Simulation summary

PBEsol predicts that a nanosheet of tin(II) iodide has a formation energy of -0.70 eV per atom.

PBEsol gives hexagonal lanthana (+3% biaxial strain in the (0001) plane) a mean electron effective mass of 1.16 electron masses.

r²SCAN gives titanium orthosilicate in R3m a volume of 20.3 Å³ per atom.

PBEsol predicts that Zr3TaC4 in Pm-3m has a volume of 12.2 Å³ per atom.

SevenNet-0 (machine-learned potential) gives La2FeAlO6 in P4/mmm (remark: without LO-TO splitting) a highest zone-center phonon frequency of 646 cm⁻¹.

PBEsol predicts that NaH6TeO6F in R3 (-2.4% uniaxial strain along [0001]) has a mean electron effective mass of 0.73 electron masses.

LDA gives CuGaCl4 in P2/m a mean electron effective mass of 0.65 electron masses.

rev-vdW-DF2 predicts that ScAlO3 in R3m (-1% uniaxial strain along [11-20]) has a volume of 10.5 Å³ per atom. Experiment gives unstrained ScAlO3 (Pnma) a volume of 9.30 Å³/atom (293 K, diffraction).

PW91 gives SiC in P-6m2 a density of states within about 0.2 eV of the Fermi level of 0.287 states/eV per atom and a mean Fermi velocity of 10.79 10⁵ m/s.

revTPSS predicts that SnZnTe2 in R-3m (at 3 GPa) has a density of states within about 0.2 eV of the Fermi level of 0.313 states/eV per atom and a mean Fermi velocity of 8.296 10⁵ m/s.

PBE+D3(BJ) gives WSnS4 in P-6m2 (-1.2% biaxial strain in the (0001) plane) a volume of 19.1 Å³ per atom.

SevenNet-0 (machine-learned potential) gives ordered Mg0.5Zn0.5GeO3 in R3 (remark: without LO-TO splitting) a highest zone-center phonon frequency of 663 cm⁻¹.